First-principles data

PdCu₅Sn₂ (Pmm2) by HSE12s => electronic density of states near the Fermi level (within about 0.2 eV) 0.238 states/eV per atom
CsTcBr₆ (R3̄m) by DFT (PBEsol) => formation energy per atom -0.8 eV atom⁻¹
L12 TiAl3 (Pm-3m), -3% uniaxial strain along [110], other dimensions held by revTPSS => electronic density of states near the Fermi level (within about 0.2 eV) 0.566 states/eV per atom, average Fermi velocity 5.208 10⁵ m/s, strain energy E_s 11.82 meV atom⁻¹, longitudinal stress in uniaxial tension (+) or compression (−) -7.961 GPa
BaSrHg₂P₂ (P3̄m1) by MACE-MPA-0 (machine-learned potential) => lowest optical-branch frequency at the BZ center (negative for an imaginary mode) 20.25 cm-1
Hf₃VO₈ (Pm) by DFT (r2SCAN) => maximum local spin moment 0.984 Bohr magnetons
pyrite-type SiO₂ by DFT (PBEsol) => theoretical direct band gap 4.383 eV [measured: SiO2 (P42/mnm): optical gap 8.75 eV (single crystal, 290 K, optical absorption threshold)]
Sc₂MoO₆ (I4̄2m) by hybrid DFT (HSE06) => theoretical direct band gap 4.910 eV, G_VRH 59.79 GPa, VRH-averaged elastic modulus E 159.2 GPa, elastic stiffness c11 201.4 GPa, elastic stiffness c12 149.7 GPa, elastic stiffness c13 112.7 GPa
Mn₂SnGe (I4mm) by hybrid DFT (HSE06) => V/N 15 Å3/atom
RbPbIBr2 (Cmc21) by hybrid DFT (HSE06) => formation energy per atom -1.3 eV atom⁻¹
Hf₃PN (Cmcm) by DFT (r2SCAN) => electronic density of states near the Fermi level (within about 0.2 eV) 0.263 states/eV per atom, G_VRH 119.2 GPa, VRH-averaged elastic modulus E 296.8 GPa, VRH Poisson's ratio 0.245, longitudinal sound speed in the polycrystalline material 5.302 km s⁻¹, polycrystalline transverse sound velocity 3.081 km s⁻¹
Na₃Li₃Zn₂NiO₆ (P31m) by DFT (PBEsol) => spin polarization around the Fermi energy -99.64 %, maximum local spin moment 1.442 Bohr magnetons
Cr₂Ga₂SeS₅ (Cm), ferromagnetic by DFT (r2SCAN) (remark: doubtful: it includes the strain energy of another functional's geometry) => formation energy per atom -0.9 eV atom⁻¹
Cu₇Sn (Fm3̄m) by DFT (r2SCAN) => electronic density of states near the Fermi level (within about 0.2 eV) 0.280 states/eV per atom, G_VRH 42.65 GPa, VRH-averaged elastic modulus E 116.3 GPa, elastic stiffness c11 168.0 GPa, elastic stiffness c12 129.8 GPa, elastic stiffness c44 72.39 GPa
Zr8In4Cd3Ga (I4/mmm) by vdW-DF2 (remark: doubtful: it includes the strain energy of another functional's geometry) => formation energy per atom -0.1 eV atom⁻¹
La₃FeO₆ (Cmc2₁) by LAK => maximum local spin moment 3.957 Bohr magnetons
Bi₄SeS (P3̄m1) by r2SCAN+rVV10 => electronic density of states near the Fermi level (within about 0.4 eV) 0.451 states/eV per atom